tetragonal CePdGa6 in #123, -2% biaxial strain in the (100) plane by r2SCAN (remark: doubtful: the average over energy may be far from the value at the Fermi level itself, and can even change the other way) -> density of states within about 0.2 eV of the Fermi level 0.646 states/eV per atom
rhombohedral MgZnO2 in #166 by MACE-MPA-0+D3(BJ) (machine-learned potential) -> energy relative to the P-3m1 order -2.487 meV/atom
Mo3TlTe3 in P63/m, -1% biaxial strain in the (10-10) plane by SevenNet-l3i5 (machine-learned potential) -> volume 27 Å³/atom; vs measured: unstrained Mo3TlTe3 (P63/m): volume 25.20 Å³/atom (diffraction)
CuAlCl2Br2 in Cm by LDA (remark: doubtful) -> hole mass (harmonic mean over directions) 2.241 m_e
trigonal Ge2SbGaTe5 in #156, +2% biaxial strain in the (0001) plane by rev-vdW-DF2 -> computed band gap 0.0 eV
cubic cadmium difluoride, +2% biaxial strain in the (111) plane, other dimensions held by LDA -> computed smallest direct gap 3.016 eV; vs measured: unstrained CdF2 (Fm-3m): smallest direct gap 8.4 eV
paraelectric LiNbO3 in R-3c, -1.5% biaxial strain in the (0001) plane by SevenNet-0 (machine-learned potential) -> energy relative to the unstrained cell 3.638 meV/atom, mean in-plane stress, positive in tension -3.572 GPa
1H-CaAlSi in #187 by MACE-MPA-0 (machine-learned potential) -> lowest optical phonon at the zone centre (negative if imaginary) 82.13 cm⁻¹
cubic BaTiO3 in Pm-3m, at 3 GPa by HSE06 -> computed band gap 3.1 eV; vs measured: BaTiO3 (Pm-3m) at ambient pressure: band gap 3.41 eV (thermal gap from high-temperature equilibrium conductivity (above 600 C), conductivity minimum vs PO2)
trigonal Sc2InN3 in #164 by LDA (remark: without LO-TO splitting) -> top optical phonon 630 cm-1
monoclinic HfPtS4 in #10, -3.6% biaxial strain in the (100) plane by rev-vdW-DF2 -> lattice constant a 5.921 Å, lattice constant b 3.473 Å, lattice constant c 5.682 Å, density 7.137 g/cm³, mean distance to the nearest neighbour 2.439 Å, shortest distance from Hf to its first shell of neighbours 2.515 Å
tetragonal Fe2Mn2Ni in #107 by PET-OMat-S (machine-learned potential) (remark: not the ground state) -> lowest optical phonon at the zone centre (negative if imaginary) 148.6 cm⁻¹
NaMgHBr2 in P2/m by SevenNet-0+D3(BJ) (machine-learned potential) -> volume 20 Å³/atom
monoclinic ZrPt3Si3Ge in #6 by PET-MAD-S 1.6 (machine-learned potential) -> energy of formation -0.6 eV/atom
hexagonal Ta4C3Si in #194 by PBEsol -> elastic constant C33 416.0 GPa, elastic constant C44 235.5 GPa, Poisson's ratio (Hill average) 0.262, longitudinal speed of sound in a polycrystal 6.078 km/s, transverse speed of sound in a polycrystal 3.451 km/s, elastic Debye temperature 495.9 K
rhombohedral SiGe in #166, on the lattice of SiSn by PBE (remark: doubtful) -> density of states within about 0.2 eV of the Fermi level 0.032 states/eV per atom
hexagonal CoCu in #187, +2.25% biaxial strain in the (10-10) plane by PBE -> density of states within about 0.2 eV of the Fermi level 0.873 states/eV per atom, mean Fermi velocity 3.560 10⁵ m/s, spin polarisation near the Fermi level -62.79 %, largest spin moment on one atom 1.731 μB
HfVN2 in P4/mmm by r2SCAN -> density of states within about 0.2 eV of the Fermi level 0.330 states/eV per atom, mean Fermi velocity 4.858 10⁵ m/s, spin polarisation near the Fermi level 42.63 %, largest spin moment on one atom 1.886 μB
tetragonal MnCo6Pt in #123, -2% uniaxial strain along [110] by PBEsol (remark: doubtful) -> volume 11 Å³/atom
rhombohedral CuZnSe2 in #160 by r2SCAN+rVV10 -> density of states within about 0.2 eV of the Fermi level 0.481 states/eV per atom, mean Fermi velocity 4.507 10⁵ m/s
trigonal YAl2Ge2 in #164 by PBE+D2 -> density of states within about 0.2 eV of the Fermi level 0.308 states/eV per atom
Fe2Ni in Cmmm by SevenNet-l3i5 (machine-learned potential) -> volume 12 Å³/atom
CeCu2Ge2 in I4/mmm, +2.25% biaxial strain in the (001) plane by PET-OMat-S (machine-learned potential) -> volume 18 Å³/atom
tetragonal CoCu2Ga in #99 by PBEsol -> volume 12 Å³/atom
trigonal In2Al4N5Sb in #156, +2% biaxial strain in the (0001) plane by rev-vdW-DF2 -> density of states within about 0.4 eV of the Fermi level 0.122 states/eV per atom, energy relative to the unstrained cell 10.44 meV/atom, mean in-plane stress, positive in tension 5.582 GPa
1T-iridium ditelluride by MACE-MPA-0 (machine-learned potential) (remark: doubtful: it includes the strain energy of another functional's geometry) -> energy of formation -0.3 eV/atom
rhombohedral TaWMoN3 in #146, +3% biaxial strain in the (0001) plane by PBEsol -> volume 11 Å³/atom
Mn3Co6Ga2Sn in P-3m1, -3.6% uniaxial strain along [0001], other dimensions held by PBEsol -> mean distance to the nearest neighbour 2.353 Å, shortest distance from Mn to its first shell of neighbours 2.320 Å, longest distance from Mn to its first shell of neighbours 2.864 Å
trigonal CdZn3S4 in #156 by PBE -> density 4.192 g/cm³, mean distance to the nearest neighbour 2.380 Å, lattice constant a 3.924 Å, lattice constant c 12.97 Å, mean distance from the S site to its 4 nearest neighbours 2.416 Å
GeSi6C7 in I-4m2, on the lattice of SnSi6C7 by PBE -> mean distance to the nearest neighbour 1.934 Å, mean distance from the Ge site to its 4 nearest neighbours 1.997 Å
tetragonal HfZr2TiO8 in #115 by MACE-MPA-0 (machine-learned potential) -> volume 11 Å³/atom
trigonal Ti3CN2 in #164 by GFN1-xTB (tight binding) -> lowest optical phonon at the zone centre (negative if imaginary) 120.4 cm⁻¹